monoclinic In3Ga2AlN6 (space group Cm) by r2SCAN meta-GGA => enthalpy of formation -0.47 eV per atom
monoclinic GaAlO3 (space group C2/m), +1.8% shear strain between [010] and [001] by GLLB-SC => theoretical Eg^dir 6.240 eV [experimental value: GaAlO3 (alloy, R-3c): band gap = 6.45 eV (film, XPS energy-loss onset)]
rhombohedral PbSn (space group R-3m), started as R3m by r2SCAN+rVV10 (remark: doubtful) => electronic density of states near the Fermi level (within about 0.2 eV) 0.491 states/eV per atom, mean Fermi speed 15.70 10⁵ m/s
tetragonal ordered PbS0.25Se0.75 (space group P4/mmm) by r2SCAN meta-GGA => atomic volume 28.8 Å3/atom
cubic AgSn2 (space group Fm-3m) by DFT (PBEsol) (remark: doubtful) => electronic density of states near the Fermi level (within about 0.2 eV) 0.534 states/eV per atom, mean Fermi speed 10.21 10⁵ m/s
monoclinic Ag4CuInSn2 (space group Pm) by PET-OMat-S (machine-learned potential) => G_Hill 12.75 GPa, VRH-averaged elastic modulus E 35.81 GPa, Poisson's ratio (Hill) 0.404, polycrystalline longitudinal sound velocity 3.002 km/s, transverse sound velocity vt of the polycrystalline aggregate 1.205 km/s, θD from the mean sound velocity 149.6 K
orthorhombic FeS2, +1% biaxial strain in the (001) plane by r2SCAN meta-GGA => atomic volume 13.7 Å3/atom [experimental value: unstrained FeS2 (Pnnm): volume = 13.61 Å³/atom (diffraction)]
fluorite-type FeSi2 by DFT (PBE) => atomic volume 13.0 Å3/atom [experimental value: FeSi2 (P4/mmm): volume = 12.88 Å³/atom (diffraction)]